Simulation summary

## triclinic Hg₄SbCl₅ [No. 1]
hybrid DFT (HSE06) results
theoretical band-gap energy: 1.68 eV

## monoclinic mercury(II) metavanadate [No. 12]
r2SCAN+rVV10 results
net spin moment: 0.00 Bohr magnetons per atom

## cubic perovskite rubidium lead fluoride [No. 221]
DFT (r2SCAN) results
ε_inf: 2.72

## Li5Si2 [R-3m]
r2SCAN+rVV10 results
volume per atom: 14.2 Å3/atom

## cotunnite-type calcium hydride [No. 62]
r2SCAN+rVV10 results
volumetric mass density: 2.00 g/cc
formation energy ΔEcp relative to the most competing phases: -365 meV atom⁻¹
crystal binding energy relative to isolated atoms: 2.99 eV/atom
measured: density = 1.902 g/cm³ (orthorhombic), cohesive energy = 2.75 eV per atom

## SnSO4 [Pnma]
DFT (r2SCAN) results
net spin moment: 0.00 Bohr magnetons per atom

## trigonal Zr₂N₂Se [No. 164]
DFT (r2SCAN) results
theoretical band-gap energy: 0.66 eV

## tetragonal NbSiAs [No. 129]
DFT (PBEsol) results
volumetric mass density: 6.84 g/cc
density of states at the Fermi level: 0.19 per eV per atom

## cubic TbMg₃ [No. 225]
DFT (r2SCAN) results
volume per atom: 24.3 Å3/atom
measured: volume = 24.27 Å³/atom (diffraction)

## orthorhombic CaNiAl₂ [No. 63]
DFT (r2SCAN) results
bulk resistivity at room temperature: 15.3 uOhm cm

## monoclinic BaNbVO₆ [No. 7]
DFT (r2SCAN) results
enthalpy of formation: -2.95 eV/atom

## hexagonal HfTaCAs [No. 187]
DFT (r2SCAN) results
enthalpy of formation: -0.91 eV/atom

## Li2Te [Fd-3m]
DFT (r2SCAN) results
volume per atom: 25.5 Å3/atom
measured: Li2Te (Fm-3m): volume = 22.93 Å³/atom (diffraction)

## hexagonal LiCuS [No. 194]
r2SCAN+rVV10 results
theoretical Kane energy at the minimum direct band gap: 1.82 eV

## tetragonal K₂CuAlF₆ [No. 139]
DFT (r2SCAN) results
volumetric mass density: 3.50 g/cc
crystal binding energy relative to isolated atoms: 4.48 eV/atom

## rhombohedral rubidium hexafluorotantalate [No. 148]
DFT (r2SCAN) results
theoretical band-gap energy: 7.11 eV